{"compound": "monoclinic titanium orthosilicate (TiSiO₄)", "space_group": "No. 3", "system": "applied [100]–[001] shear of +1.5%", "method": "WC", "remark": "doubtful", "mean electron effective mass [m_e]": 4.85}
{"compound": "Sc2InAlO6", "space_group": "R3", "method": "DFT-LDA", "remark": "doubtful", "hole mass (harmonic mean over directions) [m_e]": 1.725}
{"compound": "MgZnSe2", "space_group": "P3m1", "method": "MACE-MPA-0 (machine-learned potential)", "shear modulus (Hill average) [GPa]": 20.58, "Young's modulus (Hill average) [GPa]": 54.40, "elastic constant C11 [GPa]": 80.19, "elastic constant C12 [GPa]": 39.83, "elastic constant C13 [GPa]": 31.14, "elastic constant C33 [GPa]": 92.96}
{"compound": "AlBAs2", "space_group": "P-4m2", "method": "PET-OMAD-S (machine-learned potential)", "shear modulus (Hill average) [GPa]": 51.88, "Young's modulus (Hill average) [GPa]": 130.8, "elastic constant C11 [GPa]": 165.5, "elastic constant C12 [GPa]": 34.44, "elastic constant C13 [GPa]": 63.17, "elastic constant C33 [GPa]": 168.5}
{"compound": "cubic rhodium metal (Rh)", "space_group": "No. 225", "expt.": "bulk modulus 269 GPa", "method": "GGA-PBEsol", "bulk modulus [GPa]": 297}
{"compound": "hcp Cu", "space_group": "P63/mmc", "expt.": "Cu (Fm-3m): volume 11.81 Å³/atom (diffraction)", "method": "GFN1-xTB (tight binding)", "volume [Å³/atom]": 14}
{"compound": "IrCo3", "space_group": "R-3m", "method": "LAK", "density of states within about 0.2 eV of the Fermi level [states/eV per atom]": 0.732, "mean Fermi velocity [10⁵ m/s]": 4.534, "spin polarisation near the Fermi level [%]": -66.82, "largest spin moment on one atom [μB]": 2.050}
{"compound": "monoclinic Ti₂GeO₆", "space_group": "No. 5", "method": "GGA-PBE", "remark": "doubtful", "mean electron effective mass [m_e]": 1.70}
{"compound": "orthorhombic ordered W₀.₂₅Mo₀.₇₅S₂", "space_group": "No. 25", "method": "rev-vdW-DF2", "remark": "doubtful", "mean electron effective mass [m_e]": 0.71}
{"compound": "tetragonal cobalt nickel silicide CoNiSi₄", "space_group": "No. 123", "system": "-4.5% (001) biaxial strain", "method": "GGA-PBE", "density of states within about 0.2 eV of the Fermi level [states/eV per atom]": 0.179, "energy relative to the unstrained cell [meV/atom]": 32.66, "mean in-plane stress, positive in tension [GPa]": -9.309}
{"compound": "TaNiSi2", "space_group": "I4/mmm", "method": "GGA-PBEsol", "density of states within about 0.2 eV of the Fermi level [states/eV per atom]": 0.746, "mean Fermi velocity [10⁵ m/s]": 3.007}
{"compound": "rhombohedral AlInPAs", "space_group": "No. 160", "system": "(0001) in-plane biaxial strain of -1.5%, no out-of-plane cell relaxation", "method": "r2SCAN meta-GGA", "hole mass (harmonic mean over directions) [m_e]": 0.220}
{"compound": "rock-salt GeC", "space_group": "Fm-3m", "method": "rev-vdW-DF2", "density of states within about 0.2 eV of the Fermi level [states/eV per atom]": 0.439, "mean Fermi velocity [10⁵ m/s]": 7.037, "energy relative to the P63/mmc structure [meV/atom]": 322.6}
{"compound": "Lu3ZrN4", "space_group": "Pm-3m", "method": "GGA-PBE", "volume [Å³/atom]": 13}
{"compound": "cubic ordered AlSb₀.₇₅P₀.₂₅", "space_group": "No. 215", "system": "using the Ga₄Sb₃P cell parameters", "method": "r2SCAN meta-GGA", "bulk modulus [GPa]": 67}
{"compound": "cubic cesium rubidium tin iodide CsRbSnI₆", "space_group": "No. 216", "method": "HSE06 hybrid DFT", "theoretical band gap [eV]": 0.7}
{"compound": "orthorhombic intermetallic Fe₃Co₄PtPd₄", "space_group": "No. 25", "system": "-1.5% (010) biaxial strain", "method": "GGA-PBEsol", "density of states within about 0.4 eV of the Fermi level [states/eV per atom]": 0.850, "spin polarisation near the Fermi level [%]": -53.73, "largest spin moment on one atom [μB]": 2.963, "energy relative to the unstrained cell [meV/atom]": 5.209, "mean in-plane stress, positive in tension [GPa]": -4.439}
{"compound": "orthorhombic tin hafnium nitride Sn₃Hf₃N₈", "space_group": "No. 44", "system": "using the Sn₃Ge₃N₈ cell parameters", "method": "HSE06@PBE", "theoretical band gap [eV]": 3.1}
{"compound": "hexagonal intermetallic LaPd₂", "space_group": "No. 191", "system": "+1% (0001) biaxial strain", "method": "PET-OMat-S (machine-learned potential)", "volume [Å³/atom]": 23}
{"compound": "orthorhombic GaB₅N₄P₂", "space_group": "No. 38", "method": "GFN1-xTB (tight binding)", "volume [Å³/atom]": 13}
{"compound": "tetragonal hafnium cobalt nickel silicide HfCoNiSi₂", "space_group": "No. 119", "method": "PW91", "remark": "doubtful: it includes the strain energy of another functional's geometry", "formation energy [eV/atom]": -0.7}
{"compound": "orthorhombic barium zirconium titanium selenide Ba₂ZrTiSe₆", "space_group": "No. 25", "system": "1.5 GPa", "method": "GGA-PBE", "remark": "doubtful: the k-mesh, or the interpolation on it, may be too coarse", "density of states within about 0.2 eV of the Fermi level [states/eV per atom]": 0.116}
{"compound": "orthorhombic niobium molybdenum silicide Nb₂MoSi₆", "space_group": "No. 21", "method": "MACE-MPA-0 (machine-learned potential)", "bulk modulus [GPa]": 231}
{"compound": "β-indium monoselenide", "expt.": "a = 4, c = 16.62 Å (β, exfoliated flakes, X-ray diffraction), density 5.55 g/cm³ (hexagonal)", "method": "PBE+D3(BJ)", "lattice constant a [Å]": 4.027, "lattice constant c [Å]": 16.74, "density [g/cm³]": 5.476, "mean distance to the nearest neighbour [Å]": 2.658, "shortest distance from Se to its first shell of neighbours [Å]": 2.658, "longest distance from Se to its first shell of neighbours [Å]": 2.658}
{"compound": "RuCo2Cu", "space_group": "Cm", "system": "-3% biaxial strain in the (100) plane", "method": "GGA-PBE", "remark": "doubtful", "net magnetic moment [μB/atom]": 0.9}
{"compound": "Hf2SiN4", "space_group": "Imma", "method": "GGA-PBE", "theoretical band gap [eV]": 1.1}
{"compound": "orthorhombic zinc tin oxide ZnSn₂O₅", "space_group": "No. 63", "method": "LAK", "remark": "doubtful", "hole mass (harmonic mean over directions) [m_e]": 1.255}
{"compound": "trigonal Al₃In₃N₄P₂", "space_group": "No. 156", "system": "6 GPa", "method": "MS2", "density of states within about 0.4 eV of the Fermi level [states/eV per atom]": 0.073}
{"compound": "tetragonal lanthanum oxytelluride (La₂O₂Te)", "space_group": "No. 139", "system": "(001) in-plane biaxial strain of +2%, no out-of-plane cell relaxation", "method": "GGA-PBE", "lowest optical phonon at the zone centre (negative if imaginary) [cm⁻¹]": 53.41, "mean electronic relative permittivity": 7.007}
{"compound": "BiSbSe3", "system": "sheet", "method": "HSE06@PBE", "theoretical band gap [eV]": 1.1}
{"compound": "Li2HfWO6", "space_group": "R3", "system": "-3% uniaxial strain along [0001]", "method": "GGA-PBE", "volume [Å³/atom]": 11}
{"compound": "γ-molybdenum monocarbide", "space_group": "No. 187", "method": "PW91", "density of states within about 0.2 eV of the Fermi level [states/eV per atom]": 0.210, "mean Fermi velocity [10⁵ m/s]": 5.677}